crystal; space group; system; theory; remark; result; observed
CsRb2Cl3; P-3m1, #164; -; N12; -; total (electronic + ionic) dielectric constant 6; -
Pt5Ag3; R-3m; -; r2SCAN+D3(BJ); -; volume per atom 16 Å^3/atom; -
CsKAgSb; P21/m, #11; -; BEEF-vdW; -; lowest zone-center optical phonon frequency (negative if imaginary) 39.73 cm^-1; -
orthorhombic Sb2Se3; -; -; HSE06+D3(BJ); -; volume per atom 26 Å^3/atom; volume 27.09 Å³/atom (diffraction)
Hg5SSeTe3; R3m, #160; under uniaxial strain of -2% in the [0001] direction; Stillinger-Weber (force field); -; volume per atom 30 Å^3/atom; -
Ru2Ni3Ag; P4/mmm, #123; -; DFT-PBEsol; -; "theoretical density 10.83 g/cm3; mean distance to the closest neighbouring atom 2.535 Å; unit-cell edge length a 2.608 Å; cell length c 10.96 Å; average of the 12 shortest interatomic distances from the Ru site 2.563 Å"; -
K2ZrTaO6; Fm-3m, #225; -; DFT-PBEsol; -; "Voigt-Reuss-Hill Poisson ratio ν_VRH 0.263; polycrystalline longitudinal sound velocity 7.306 km s⁻¹; S-wave velocity of the polycrystalline material 4.145 km s⁻¹; θD from the mean sound velocity 575.5 K"; -
LiNbO2; P63/mmc; +3% uniaxial strain along [11-20], other dimensions held; optPBE-vdW; -; calculated direct gap Eg,dir 1.368 eV; -
3R-MoS2; R3m; +1.2% shear strain between [1-100] and [0001]; RS-DDH; -; calculated direct gap Eg,dir 2.218 eV; -
B2 CoFe; -; -; DFT-r2SCAN; -; "unit-cell edge length a 2.838 Å; theoretical density 8.339 g/cm3; mean distance to the closest neighbouring atom 2.458 Å; shortest Co nearest-neighbour distance 2.458 Å; d_max from Co to its first coordination shell 2.458 Å"; a = 2.86 Å (wairauite), density 8.2 g/cm³ (wairauite)
Hf2PbGeO8; Cmmm, #65; -; DD-PBE0; -; calculated direct gap Eg,dir 2.823 eV; -
Ca6Se3O2; C2/m; -; DFT-r2SCAN; -; calculated direct gap Eg,dir 0.593 eV; -
Hf2V4CN5; P3m1, #156; -; PBEsol+DMFT; -; "maximum PM-phase persistent d-shell moment 0.733 Bohr magnetons; largest equal-time local magnetic moment of any d shell 1.907 Bohr magnetons; quasiparticle mass enhancement 1.613"; -
MgYSn2; P4/mmm, #123; shear strain of +0.75% between the [001] and [110] directions; PET-OMat-S (machine-learned potential); without LO-TO splitting; highest optical phonon frequency at Γ 203 cm^-1; -
TaNbTi2C3; R3m, #160; -; DFT-PBEsol; -; ΔEf -0.7 eV/atom; -
ZrPt6Al; P4/mmm, #123; -; DFT-PBEsol; -; "lowest zone-center optical phonon frequency (negative if imaginary) 85.38 cm^-1; ρph(300 K) in the ab plane 25.41 micro-ohm cm; phonon-induced electrical resistivity in the c direction at 300 K 26.21 micro-ohm cm; λep 0.250; electron mean free path (EMFP) at 300 K 7.786 nm"; -
CaY3Pt4Mg2; C2, #5; -; DFT-PBEsol; -; ΔEf -1.0 eV/atom; -
NbRuIrCo; Pmmm, #47; biaxially strained by -1.6% in the (001) plane; MACE-MPA-0 (machine-learned potential); without LO-TO splitting; highest optical phonon frequency at Γ 210 cm^-1; -
Be2Zn2TeS3; Cm; -; DFT-PBEsol; -; lowest zone-center optical phonon frequency (negative if imaginary) 70.49 cm^-1; -
Cd4Hg2Se2TeS3; C2; at 6 GPa; DFT-r2SCAN; -; volume per atom 26 Å^3/atom; -
AgPSe; Pnma, #62; -; PET-OMAD-S (machine-learned potential); -; "GH 16.66 GPa; Young's modulus (Voigt–Reuss–Hill average) 45.58 GPa; Voigt-Reuss-Hill Poisson ratio ν_VRH 0.368; polycrystalline longitudinal sound velocity 3.820 km s⁻¹; S-wave velocity of the polycrystalline material 1.744 km s⁻¹; θD from the mean sound velocity 208.8 K"; -
Cs2SI4; I4/mmm, #139; -; DFT-PBEsol; -; "c33 14.74 GPa; c44 6.00 GPa; Voigt-Reuss-Hill Poisson ratio ν_VRH 0.257; polycrystalline longitudinal sound velocity 1.877 km s⁻¹; S-wave velocity of the polycrystalline material 1.074 km s⁻¹; θD from the mean sound velocity 97.27 K"; -
TaCr2SiC4; P3m1, #156; 4.5 GPa; DFT-r2SCAN; -; volume per atom 11 Å^3/atom; -
RbScTe2; P63/mmc, #194; biaxially strained by -0.8% in the (0001) plane; DFT-PBEsol; -; calculated direct gap Eg,dir 1.216 eV; -
In2ZnGeN4; I-4, #82; -; DFT-r2SCAN; -; lowest zone-center optical phonon frequency (negative if imaginary) 135.8 cm^-1; -
Sb2O3; P31c; -; WC; -; calculated direct gap Eg,dir 1.879 eV; Sb2O3 (Pccn): optical gap 3.32 eV (taking the transition as direct, at an unstated temperature, by diffuse reflectance, on a powder)
Mg3PCl3; Pm, #6; -; BEEF-vdW; -; ΔEf -1.5 eV/atom; -
InGa2AlO6; R-3, #148; 10 GPa; DFT-r2SCAN; doubtful; c-axis κ_lat at 300 K 8.333 W/(m K); -
CsBeAs; P4/nmm, #129; -; WC; -; "hole conductivity effective mass (directional harmonic mean) 0.209 m0; GH 11.03 GPa; Young's modulus (Voigt–Reuss–Hill average) 24.22 GPa; energy relative to the C2/m phase 95.52 meV atom⁻¹; Voigt-Reuss-Hill Poisson ratio ν_VRH 0.098"; -
AuPd3In2; Amm2; -; MACE-MPA-0 (machine-learned potential); -; volume per atom 18 Å^3/atom; -
ordered GaP0.8Sb0.2; Imm2, #44; -; PET-MAD-S 1.6 (machine-learned potential); -; volume per atom 22 Å^3/atom; -
Mg2ZnCd3Se2Te4; C2, #5; -; DFT-r2SCAN; -; "direction-averaged optical dielectric constant 6.338; orientationally averaged refractive index in the long-wavelength limit 2.518"; -